Computed values

SnPtS2Se2 in No. 164, -2% (0001) biaxial strain by rev-vdW-DF2 (remark: doubtful: the gap is so narrow that the bands may be crossed or inverted) -> calculated smallest direct gap 1.038 eV
AlSiP in No. 160, +0.75% (11-20) biaxial strain by PBEsol0 -> calculated smallest direct gap 3.269 eV
LaBiO3 in No. 148, at p = 2 GPa by DFT-HSE06 -> calculated smallest direct gap 3.960 eV
Pb5SnS5Se in No. 156 by DFT-HSE06 -> calculated smallest direct gap 0.693 eV
ScGaAlN3 in I4mm, at 16 GPa by DFT-HSE06 -> calculated smallest direct gap 1.861 eV
α-cristobalite germanium(IV) oxide, -0.5% (100) biaxial strain by DFT-PBEsol -> calculated smallest direct gap 3.372 eV; vs expt.: unstrained GeO2 (rutile, P42/mnm): band gap = 4.68 eV (10 K, optical absorption)
Al2BAs3 in P3m1, +3% biaxial strain in the (0001) plane, other dimensions held by DFT-HSE06 -> calculated smallest direct gap 0.920 eV
ordered Sc0.5Ga0.25Al0.25N in No. 10, uniaxial strain ε = +2% along [100] by evGW@r²SCAN (remark: doubtful: the result may have an error that comes from the set-up or the analysis) -> calculated smallest direct gap 2.850 eV
SrBeSbH in P3m1, +3% uniaxial strain along [0001] by DFT-HSE06 -> calculated smallest direct gap 2.772 eV, energy relative to the unstrained cell 3.838 meV/atom, uniaxial stress, positive in tension 2.167 GPa
ordered Cd0.5Zn0.5S0.5Se0.5 in No. 160, uniaxial strain ε = -1.5% along [0001] by PBE0 -> calculated smallest direct gap 2.385 eV; vs expt.: Cd0.5Zn0.5S0.5Se0.5 (wurtzite, P63mc): band gap = 2.43 eV (film, 300 K, optical transmission)
α-AgGaO2 in R-3m, -2% biaxial strain in the (0001) plane by DFT-HSE06 -> calculated smallest direct gap 3.373 eV; vs expt.: unstrained AgGaO2 (β, cristobalite structure, Pna21): band gap = 2.18 eV
ordered CaS0.5Te0.5 in No. 160 by DFT (LDA) -> calculated smallest direct gap 1.916 eV
YLu2F3Br6 in C2/m, +1% uniaxial strain along [001] by rVV10 -> calculated smallest direct gap 3.529 eV
CsTiO6I in No. 149 by DSH -> calculated smallest direct gap 5.697 eV
MgZn2O3 in No. 139, +0.8% (001) biaxial strain by mBJ -> calculated smallest direct gap 4.822 eV; vs expt.: MgZn2O3 (alloy, P63mc): band gap = 3.99 eV (film, optical transmission)
LaAgCdSb2 in No. 156, sheared by +3% between the [11-20] and [1-100] axes by DD-r²SCANH -> calculated smallest direct gap 0.999 eV